formula; symmetry; functional; remark; energy of formation [eV/atom]; experiment
CsAgTe; P-6m2; DFT-PBEsol; -; -0.63; -
CdZn2S2Se; R3m; PET-OMAD-S (machine-learned potential); -; -0.68; -
LiPtF6; R-3; r2SCAN+D3(BJ)+SOC; -; -1.78; -
Ti3N; P6322; WC; -; -1.19; -
ordered Zr0.5Ti0.5V5; C2/m; hybrid DFT (HSE06); doubtful: it includes the strain energy of another functional's geometry; 0.12; -
Lu2CN2O2; P63/mmc; mBEEF; doubtful: it includes the strain energy of another functional's geometry; -2.35; -
Ag5AuIn2; I4/mmm; optB88-vdW; -; -0.05; -
BaSrMgMoO6; F-43m; hybrid DFT (HSE06); -; -2.66; -
Mo2IrRh; I4/mmm; DFT (LDA); -; -0.28; -
AuGeAs2; C2/m; DFT (LDA); doubtful: it includes the strain energy of another functional's geometry; 0.01; -
ScP; P63/mmc; DFT-PBEsol; -; -1.50; ScP (Fm-3m): formation enthalpy = -343 kJ/mol, or -1.78 eV/atom (298 K, Knudsen effusion at 1767-2209 K)
SrYAl4; I-4m2; DFT-PBEsol; -; -0.26; -
Ti3Mo3AgCu; R3; N12; -; 0.11; -
SrAg2GaSi; I4mm; AM05; -; -0.33; -
TaCuAl; Imma; MACE-MPA-0 (machine-learned potential); -; -0.29; -
Mn4Ru2AlGa5; I4mm; optB88-vdW; "not the ground state; doubtful: it includes the strain energy of another functional's geometry"; -0.12; -